C2H8ClN in C2/m, monoclinic by HSE06+BSE => E_b (lowest direct exciton) 1.626 eV, excitation energy of the lowest-lying bright excitonic state 5.375 eV, refractive index at λ = 589 nm from the Bethe–Salpeter equation 1.727
Nb5W in Cmmm, orthorhombic by optB88-vdW => cell volume per atom 17.7 Å³ per atom
NiCr2TiO6 in R3, rhombohedral by PBEsol (remark: without LO-TO splitting) => maximum zone-center phonon frequency (no LO-TO splitting) 633 cm^-1
C4H8N2O2Se in P-1, triclinic, -3% uniaxial strain along [010] by HSE06+D3 => theoretical smallest direct gap 3.462 eV, harmonic mean of the directional hole effective masses 3.802 m_e, uniaxial stress (tension positive) -0.237 GPa
RePd5Pb in P4/mmm, tetragonal by PET-OMat-S (machine-learned potential) => elastic tensor component C44 38.72 GPa, Poisson's ratio (Hill) 0.342, longitudinal sound velocity v_l (polycrystalline) 3.879 km/s, speed of sound (shear waves, polycrystal) 1.901 km/s, Debye temperature from elastic constants 244.1 K
Zr6CBi in R-3, rhombohedral by SevenNet-0 (machine-learned potential) => bulk modulus B 79 GPa
NiCo6Al in P4/mmm by HSE06 => magnetization M 1.39 μB per atom
HoSe in I4/mmm, +2% uniaxial strain along [100] by GAM => cell volume per atom 28.9 Å³ per atom; vs expt.: unstrained HoSe (Fm-3m): volume = 22.91 Å³/atom (diffraction)
Ga4AsTe3 in Cmmm by OFR2 (remark: doubtful: it includes the strain energy of another functional's geometry) => formation enthalpy -0.18 eV atom⁻¹
ScInTe3 in Cmc21, orthorhombic by HSE06+D3 => theoretical smallest direct gap 1.345 eV
MgHg2ZnS4 in R3m, rhombohedral by r2SCAN => average electron effective mass 0.12 m_e
Cu3Au-type Pd3Sn, -1.5% biaxial strain in the (111) plane by r2SCAN => R(589 nm) 68.52 %, real refractive index (589 nm) 3.197, optical constant k at λ = 589 nm 4.796, real refractive index (193 nm) 1.507, optical constant k at λ = 193 nm 1.704
Nb2VSiGe5 in C2 by PBEsol (remark: without LO-TO splitting) => maximum zone-center phonon frequency (no LO-TO splitting) 369 cm^-1
Cs2Cu2ZrTe4 in C222, orthorhombic, -2.25% biaxial strain in the (001) plane, other dimensions held by PBEsol => theoretical smallest direct gap 1.444 eV
Pd3Cu2AgIn2 in R3m, on the lattice of Pd3Au2AgIn2 by PBEsol => theoretical band-gap energy 0.00 eV
CeCuPO in R-3m, rhombohedral by r2SCAN => theoretical smallest direct gap 0.219 eV
SnGeTe2 in P4/mmm, tetragonal by r2SCAN => VRH shear modulus G 35.24 GPa, polycrystalline Young's modulus (Hill) 84.68 GPa, elastic tensor component C11 90.14 GPa, elastic tensor component C12 51.45 GPa, elastic tensor component C13 0.21 GPa, elastic tensor component C33 141.6 GPa
LaRhH6 in R-3m, rhombohedral by HSE06 => formation enthalpy -0.58 eV atom⁻¹
Ba8LaYO10 in P4, tetragonal by MACE-MPA-0 (machine-learned potential) => cell volume per atom 21.6 Å³ per atom
TiRhCu2Ni2 in Imm2, orthorhombic by PBEsol => cell volume per atom 12.0 Å³ per atom
GdNi2P2 in I4/mmm, tetragonal, +1.6% uniaxial strain along [100] by PBEsol => cell volume per atom 13.9 Å³ per atom
Sr2IrPtGa4 in Amm2, orthorhombic, -1.5% biaxial strain in the (001) plane by r2SCAN => DOS within ~0.2 eV of E_F 0.432 states/eV per atom, strain energy 5.446 meV/atom, ⟨σ_∥⟩ (tension positive) -2.502 GPa
Ga5In2P4Sb3 in R3m, rhombohedral by MACE-MPA-0 (machine-learned potential) => minimum optical phonon frequency ω_min at the Γ point (imaginary modes negative) 22.26 cm^-1
MgSc3S in Cmcm, orthorhombic by r2SCAN => cell volume per atom 22.3 Å³ per atom